DFT results

Hf2GeN in P63/mmc was studied in r2SCAN (remark: without LO-TO splitting), where its top zone-centre optical mode equals 526 cm⁻¹.
Within BEEF-vdW, ordered InP₀.₅Sb₀.₅ in #12 (remark: without LO-TO splitting) is found to have a top zone-centre optical mode of 155 cm⁻¹.
Te₂Se in #186 was studied in BEEF-vdW (remark: without LO-TO splitting), where its top zone-centre optical mode equals 189 cm⁻¹.
LaSi2TaO8 in I-4 was studied in PET-OMAD-S (machine-learned potential) (remark: without LO-TO splitting), where its top zone-centre optical mode equals 843 cm⁻¹.
Within r2SCAN, Ag₁₀PtAu in #69 (under biaxial strain of +1.5% in the (100) plane) (remark: without LO-TO splitting) is found to have a top zone-centre optical mode of 169 cm⁻¹.
ordered Mg₀.₂₅Zn₀.₇₅Se in #160 was studied in PET-OMat-S (machine-learned potential) (remark: without LO-TO splitting), where its top zone-centre optical mode equals 307 cm⁻¹.
Within PET-OMAD-S (machine-learned potential), ordered ZrTaSi₀.₅Ge₀.₅ in #74 (under biaxial strain of +2% in the (001) plane) (remark: without LO-TO splitting) is found to have a top zone-centre optical mode of 337 cm⁻¹.
Cs2SeF2Cl4 in I4/mmm (+2.25% uniaxial strain along [110], other dimensions held) was studied in PET-MAD-S 1.6 (machine-learned potential) (remark: without LO-TO splitting), where its top zone-centre optical mode equals 435 cm⁻¹.
HfRh4Zn2Si in P4/mmm was studied in PET-MAD-S 1.6 (machine-learned potential) (remark: without LO-TO splitting), where its top zone-centre optical mode equals 290 cm⁻¹.
Within MACE-MPA-0 (machine-learned potential), IrGe2 in Fm-3m (remark: without LO-TO splitting) is found to have a top zone-centre optical mode of 178 cm⁻¹.
Within PBEsol, cubic zinc selenide ([110] axis strained by +2.25%, remaining dimensions unchanged) (remark: without LO-TO splitting) is found to have a top zone-centre optical mode of 204 cm⁻¹. In experiments on unstrained ZnSe (zinc blende, F-43m), the highest zone-centre phonon is 205 cm⁻¹ (powder, 300 K, Raman scattering).
Within MACE-MPA-0 (machine-learned potential), MnAg₂AuS₄ in #121 (under biaxial strain of +1% in the (001) plane) (remark: doubtful: it relaxed to a cell whose proportions differ from the given one's by over 8%; without LO-TO splitting) is found to have a top zone-centre optical mode of 340 cm⁻¹.
KSnFI2 in P21/m was studied in SevenNet-l3i5+D3(BJ) (machine-learned potential) (remark: doubtful: it relaxed to a cell whose proportions differ from the given one's by over 8%; without LO-TO splitting), where its top zone-centre optical mode equals 327 cm⁻¹.
AlClBrI in #11 was studied in HSE06+D3 (remark: without LO-TO splitting), where its top zone-centre optical mode equals 557 cm⁻¹.
PtSbTe in #31 was studied in PBEsol (remark: without LO-TO splitting), where its top zone-centre optical mode equals 189 cm⁻¹.
Within rev-vdW-DF2, SrRhSn in #129 (+3% uniaxial strain parallel to [110]) (remark: without LO-TO splitting) is found to have a top zone-centre optical mode of 172 cm⁻¹.
Within PBEsol+U+SOC, ordered Cd₀.₂₅Zn₀.₇₅S₀.₂₅Te₀.₇₅ in #160 (remark: without LO-TO splitting) is found to have a top zone-centre optical mode of 258 cm⁻¹.
Within PET-OMAD-S (machine-learned potential), MgY3N in Pm-3m (+3% biaxial strain in the (001) plane, other dimensions held) (remark: without LO-TO splitting) is found to have a top zone-centre optical mode of 339 cm⁻¹.
Within rVV10, TiSe₂Br₂ in #12 (remark: without LO-TO splitting) is found to have a top zone-centre optical mode of 317 cm⁻¹.
K₄AuCl₃ in #221 was studied in PET-MAD-S 1.6 (machine-learned potential) (remark: without LO-TO splitting), where its top zone-centre optical mode equals 140 cm⁻¹.
Sr₃Ca₃CoCu₂Al₃ in #8 (external pressure of 2 GPa) was studied in PET-OMat-S (machine-learned potential) (remark: without LO-TO splitting), where its top zone-centre optical mode equals 318 cm⁻¹.
RhSn2 in I4/mcm (-1% biaxial strain in the (001) plane) was studied in PBEsol (remark: without LO-TO splitting), where its top zone-centre optical mode equals 233 cm⁻¹.
Within PBEsol, ordered Mg₀.₅Hg₀.₂₅Zn₀.₂₅S in #160 (remark: without LO-TO splitting) is found to have a top zone-centre optical mode of 391 cm⁻¹.
Mn₂GeS₄ in #121 was studied in PET-OMat-S (machine-learned potential) (remark: doubtful: it relaxed to a cell whose proportions differ from the given one's by over 8%; without LO-TO splitting), where its top zone-centre optical mode equals 365 cm⁻¹.